Calculated properties

1. Si (Ia-3): PET-MAD-S 1.6 (machine-learned potential) volume per atom 18 Å³/atom; vs lab value: volume 18.26 Å³/atom (diffraction)
2. Cs2NaAgF6 (I4/mmm, No. 139): GGA-PBE volume per atom 19 Å³/atom